[r2SCAN] tetragonal Ru7Ge2Si5 [P4/mmm]: lattice constant a = 2.938 angstrom, length of lattice vector c = 20.65 angstrom
[r2SCAN] TiNiC [P-62m], neutral C vacancy (next to 3 Ni and 6 Ti), 27-atom cell: mean outward NN displacement Δr around the defect = 0.042 angstrom, largest host-atom relaxation distance = 0.134 angstrom
[r2SCAN] trirutile WV2O6: density of states within about 0.4 eV of the Fermi energy = 0.368 states/eV per atom, near-E_F spin polarization = 99.20 %, largest on-site spin moment = 1.566 Bohr magnetons; vs experimental value: ordered moment 0.9 μB (for V, neutron powder diffraction)
[r2SCAN] Hf3Ti2In, (010) film, about 13 Å thick ({110} on the underlying tetragonal axes), with Zr for the outermost Ti (remark: doubtful): vacuum work function = 4.2 eV
[OFR2] Rh2B [Pnnm]: density of states within about 0.2 eV of the Fermi energy = 0.851 states/eV per atom
[optB88-vdW] trigonal Fe2Ni7(0001) [P-31m], d_slab = 18.1 Å: magnetization M = 1.1 μB per atom
[PET-MAD-S 1.6 (machine-learned potential)] orthorhombic AlVO4(110) [Cmcm], d_slab = 9.1 Å: surface formation energy = 1.5 J/m²
[r2SCAN] AgAl [Fd-3m], Ge substituting for Al, 1 in 16: lattice constant a = 8.093 angstrom, average of the 12 shortest interatomic distances from the doping site = 2.890 angstrom, change in cell volume per atom = 0.595 %
[r2SCAN-L] Y4SiSeS2 [P2/m], neutral Se vacancy, 32-atom cell, from the pure elements (remark: doubtful: it includes the strain energy of another functional's geometry): defect formation energy = 4.4 eV
[PBEsol] trigonal Cu2Al3 [P-3m1], Ge_Cu center, 1 out of 12: density of states within about 0.4 eV of the Fermi energy = 0.284 states/eV per atom
[PET-OMat-S (machine-learned potential)] ScZrIn [P63/mmc]: bulk elastic modulus = 74 GPa
[HSE06] Fr3Cu2AgSb2 [C2/m]: ρ = 6.202 g/cm^3, ⟨d_NN⟩ = 3.084 angstrom, lattice constant a = 11.77 angstrom, cell length b = 6.882 angstrom, length of lattice vector c = 8.402 angstrom, interaxial angle β in the conventional cell = 115.4 deg
[r2SCAN] tetragonal Ce2Pd2Cd [P4/mbm] (remark: doubtful: it includes the strain energy of another functional's geometry): formation energy = -0.7 eV per atom
[PBEsol] Ba2Pt6BSb [R-3m], neutral Pt vacancy, 30-atom cell (remark: doubtful: it relaxed to a cell whose proportions differ from the given one's by over 8%): density of states within about 0.4 eV of the Fermi energy = 0.419 states/eV per atom
[HSE06] tetragonal Fe5GaAl4(110) [P4/mmm], d_slab = 8.1 Å: density of states within about 0.2 eV of the Fermi energy = 0.191 states/eV per atom, near-E_F spin polarization = 33.77 %, largest on-site spin moment = 2.922 Bohr magnetons
[HSE06] cubic NbVMo2 [Fm-3m], neutral vanadium on the Nb site, 32-atom host supercell, chemical potentials taken from the elemental phases (remark: doubtful: it includes the strain energy of another functional's geometry): defect formation energy = 0.1 eV
[r2SCAN+rVV10] trigonal CoS2O6F2 [P-3], two-dimensional (2D) nanosheet, layer count 2: m_h* (harmonic average over directions) = 5.391 m_0, largest on-site spin moment = 2.687 Bohr magnetons
[HSE06] tetragonal Zr2Co2Au(100) [P4/mbm], d_slab = 6.9 Å: calculated VBM–CBM gap = 0.0 eV
[r2SCAN] monoclinic MgY2Te4(010) [C2/m], d_slab = 4.3 Å: electron affinity (EA) = 3.7 eV
[LDA] trigonal Ni2Cu7(10-10) [P-31m], d_slab = 11.2 Å (remark: doubtful: it includes the strain energy of another functional's geometry): surface formation energy = 2.4 J/m²
[rVV10] orthorhombic AgC4N3 [Ima2], two-dimensional (2D) nanosheet, thickness 1 layer: CBM effective mass = 2.58 m_0
[PBEsol] ThCd2 [P6/mmm], (10-11) surface, 10.6 Å film: vacuum work function = 3.8 eV
[r2SCAN] CoAu3Cu2Sn6 [C2/m], (100) surface, 6.5 Å film: density of states within about 0.2 eV of the Fermi energy = 0.505 states/eV per atom
[PBEsol+DMFT] hexagonal TiIrCo [P63/mmc]: largest long-lived d-shell local moment in the paramagnetic state = 0.187 Bohr magnetons, max. instantaneous d moment = 1.592 Bohr magnetons, quasi-particle mass in units of the bare band mass = 1.257